Computed values

Compound & Symmetry & System & Functional & Result & expt. \\
\hline
RuAl₈ & I4/mmm & (0 0 1) slab, slab thickness = 7.8 Å & r²SCAN & surface energy σ 1.30 J m-2 & - \\
MgPbF₆ & R3̄ & Bi-for-Pb substitution (BiPb), substitution level 1/4 & evGW0@r²SCAN & computed max. energy gap near EF 4.310 eV; computed occupied-unoccupied gap 3.537 eV & - \\
ScTa₂Ga₄ & - & (101)-oriented film, ca. 13 Å thick, in the ordered crystal's own setting, outermost Ga sites occupied by In & GGA-PBEsol & WF 4.56 eV & - \\
NaIrS2 & P-3m1 & - & GGA-PBEsol & computed direct band gap 1.194 eV & - \\
ScAl₂N₃ & Cm & C-for-N substitution (CN) (site 2 of 6), with 16.7% carbon & r²SCAN & cell parameter a 11.84 angstrom; lattice parameter b 3.196 angstrom; c-axis lattice parameter 7.852 angstrom; mean distance between the dopant and its 4 nearest neighbours 2.077 angstrom; volume change per atom 3.156 % & - \\
monoclinic NaSbS₂ & - & (0 0 1) slab, slab thickness = 14.2 Å & r²SCAN & surface energy σ 0.23 J m-2 & - \\
Pb₅Sn₂Se₇ & P1̄ & Bi-for-Sn substitution (BiSn), substitution level 1/4 & LDA & computed occupied-unoccupied gap 0.000 eV & - \\
As & P3̄m1 & - & r²SCAN+D4 & volume per atom 25.3 Å3/atom & As (R-3m): volume 21.52 Å³/atom (299 K, diffraction) \\
Pt2Se3Te & P2/m & - & r²SCAN+rVV10 & average interlayer spacing 10.52 angstrom & - \\
MgZn2O3 & P-3m1 & (10-10) surface, 5.2 Å film & r²SCAN+D3(BJ) & surface energy σ 2.77 J m-2 & - \\
Ta₂NbW₅ & P2/m & Hf-for-Ta substitution (HfTa) (next to 2 Nb, 2 Ta and 4 W), with 25% hafnium & r²SCAN & electronic DOS in a window of about ±0.4 eV centered on the Fermi energy 0.645 states/eV per atom & - \\
YHOS & P2₁/m & - & HSE & computed Eg 3.71 eV & - \\